DFT results

Compound & Space group & System & Functional & Remark & Formation enthalpy [eV/atom] & measured \\
\hline
WCrO6 & Pmma, #51 & - & DFT-PBEsol & - & -1.78 & - \\
ScTlS2 & P63/mmc, #194 & - & DFT-PBEsol & - & -1.42 & - \\
Ti3Al2N5 & C2/m, #12 & - & DFT-PBEsol & - & -1.60 & - \\
HfZr2SnSe8 & C2/m & sheet, 1 layer & DFT (LDA) & doubtful: it includes the strain energy of another functional's geometry & -1.03 & - \\
MgSn2GeO4 & Pm, #6 & - & rVV10 & - & -1.63 & - \\
ordered In0.8Al0.1Ga0.1Sb & Cm, #8 & - & DFT (r2SCAN) & - & -0.24 & - \\
LaPt5 & P6/mmm, #191 & - & DFT-PBE & doubtful: it includes the strain energy of another functional's geometry & -0.73 & - \\
Ti2VN3 & I4/mmm, #139 & - & vdW-DF & - & -1.71 & - \\
hexagonal PtSn & - & - & DFT-PBEsol & - & -0.60 & formation enthalpy = -117.2 kJ/mol (298 K, direct calorimetry) \\
Hf2PbSi3N8 & Pm, #6 & - & DFT-PBEsol & doubtful: it includes the strain energy of another functional's geometry & -0.97 & - \\
gallium selenide (GaSe) & - & two-dimensional structure & DFT (r2SCAN) & - & -0.66 & - \\
TiMo3S8 & P-6m2, #187 & - & DFT (LDA) & doubtful: it includes the strain energy of another functional's geometry & -1.13 & - \\
ordered ZnSe0.75S0.25 & P-43m, #215 & - & SevenNet-l3i5 (machine-learned potential) & - & -0.74 & - \\
ordered K0.25Rb0.75CdCl3 & Im-3m, #229 & - & MACE-MPA-0 (machine-learned potential) & - & -1.55 & - \\
InGaO3 & Cm & - & DFT-PBEsol & - & -1.72 & - \\
NaTi2O4 & Fd-3m, #227 & - & SevenNet-l3i5 (machine-learned potential) & - & -2.75 & - \\
ordered InTe0.25Se0.25S0.5 & Pm, #6 & - & rev-vdW-DF2 & - & -0.47 & - \\
ordered Sn0.5Ge0.5Bi2Se4 & Cm, #8 & - & r2SCAN+D3(BJ) & - & -0.38 & - \\
2H-tantalum disulfide & P63/mmc, #194 & - & DFT (LDA) & doubtful: it includes the strain energy of another functional's geometry & -1.21 & formation enthalpy = -354 kJ/mol (powder, Kubaschewski's thermochemical tables) \\
hexagonal cesium magnesium chloride & - & - & DFT (LDA) & doubtful: it includes the strain energy of another functional's geometry & -2.13 & - \\
LaTaO4 & I-4m2 & - & DFT-PBE & - & -3.13 & - \\
smithsonite (ZnCO3) & R-3c & - & MACE-MPA-0 (machine-learned potential) & - & -1.58 & formation enthalpy = -812.78 kJ/mol (298.15 K) \\
ScInN2 & R-3m & - & MACE-MPA-0+D3(BJ) (machine-learned potential) & - & -0.97 & - \\
SnSeS & Imma & - & PET-MAD-S 1.6 (machine-learned potential) & - & -0.46 & - \\
NbAs2 & C2/m & - & DFT-PBE & doubtful: it includes the strain energy of another functional's geometry & -0.52 & - \\
ScAl5In2N8 & P2/m & - & DFT (LDA) & doubtful: it includes the strain energy of another functional's geometry & -1.39 & - \\
TaNbC & P3m1, #156 & - & DFT-PBEsol & - & -0.61 & - \\
SrSiN2 & P21/c, #14 & - & PET-OMat-S+D3(BJ) (machine-learned potential) & - & -1.38 & - \\
CaCu2Pt3 & Cmmm, #65 & - & DFT-PBE & doubtful: it includes the strain energy of another functional's geometry & -0.45 & - \\
Co2Al5 & C2/m & - & DFT-PBE & doubtful: it includes the strain energy of another functional's geometry & -0.30 & Co2Al5 (P63/mmc): formation enthalpy = -70 kcal/mol (298 K) \\
YAuMg & P-62m & - & DFT (r2SCAN) & - & -0.47 & - \\
NaLiI6O16 & P-4 & - & DFT-PBE & - & -0.56 & - \\